YbAgSb (Pnma): theory against experiment

Volume
- calculated, r2SCAN+rVV10: 23.81 Å³/atom
- calculated, DFT (r2SCAN): 24.31 Å³/atom
- calculated, DFT (PBE): 24.77 Å³/atom
- lab: 24.57 Å³/atom (diffraction)